Calculated properties

Crystal & Symmetry & Case & observed & Method & Remark & Result \\
\hline
Hg2Cd3S4Te & Imm2 & neutral lithium at an interstitial site (Li_i), 30 atoms per supercell & - & r2SCAN+D3(BJ) & - & computed width of the largest electronic gap close to E_F 0.458 eV; computed electronic gap between occupied and empty levels 0.000 eV \\
CrMgRb2H6 & P-3m1 & - & - & LAK & - & largest single-site spin moment (m_max) 2.021 μ_B \\
Ga6In3As8Te & Cm & small pair separation & - & r2SCAN meta-GGA & - & computed width of the largest electronic gap close to E_F 0.219 eV; computed electronic gap between occupied and empty levels 0.000 eV \\
YZnSn & P63/mmc & In substituting for Sn, 1 in 12 & - & r2SCAN meta-GGA & doubtful & substitution energy 0.3 eV \\
ZnRh4Hf2Sc & R-3m & (10-10) face, 3.9-Å-thick slab & - & r2SCAN meta-GGA & - & average nearest-neighbor distance ⟨d_NN⟩ 2.534 Å; film thickness t from the outermost nuclear positions 3.062 Å; closest atom–atom distance 2.361 Å \\
FrIBrCl & R3m & neutral chlorine self-interstitial (Cl_i), 32 atoms per supercell & - & r2SCAN+D4 & - & total spin moment m_s of the cell 1 μ_B; largest single-site spin moment (m_max) 0.421 μ_B \\
SrBiO3 & R3 & - & - & DFT (PBEsol) & - & Voigt–Reuss–Hill shear modulus 36.69 GPa; aggregate Young's modulus Y (VRH) 97.32 GPa; second-order elastic constant C11 167.6 GPa; second-order elastic constant C12 101.6 GPa; second-order elastic constant C13 58.59 GPa; second-order elastic constant C33 108.2 GPa \\
trititanium aluminide & I4/mmm & (100) face, 7.9-Å-thick slab & - & r2SCAN meta-GGA & - & average nearest-neighbor distance ⟨d_NN⟩ 2.725 Å; film thickness t from the outermost nuclear positions 5.906 Å; closest atom–atom distance 2.708 Å \\
Sc3RuPd2 & P4/mmm & (110) surface, 9.1 Å film & - & AM05 & doubtful: it includes the strain energy of another functional's geometry & γ_surf 1.7 J m-2 \\
ThCs2IBr5 & I4mm & - & - & BEEF-vdW & doubtful & directionally averaged hole effective mass (harmonic mean) 1.428 m_0 \\
face-centered cubic iridium & - & substitutional zirconium impurity (Zr_Ir), site fraction 1/27 & - & r2SCAN meta-GGA & - & lattice parameter along the a axis 3.861 Å; average distance from the dopant site to its 12 nearest neighbors 2.730 Å; change in average atomic volume 1.349 % \\
Nb2TaN3 & Imm2 & niobium-site tungsten (W_Nb) (site 2 of 2), site fraction 1/8 & - & TM & - & density of states within about 0.4 eV of the Fermi energy 0.110 states/eV per atom \\
MnFrF3 & Pm-3m & - & - & PBEsol+U & - & largest single-site spin moment (m_max) 4.678 μ_B \\
1T-titanium disulfide & P-3m1 & - & volume 19.14 Å³/atom (diffraction) & rev-vdW-DF2 & - & volume per atom 19 Å^3/atom \\
NiBe5MgO8 & Immm & - & - & r2SCAN meta-GGA & - & volume per atom 7 Å^3/atom \\
Zr4NbGa3 & I4/mcm & (101) surface, 11.7 Å film & - & vdW-DF3-opt1 & - & density of states within about 0.2 eV of the Fermi energy 1.111 states/eV per atom \\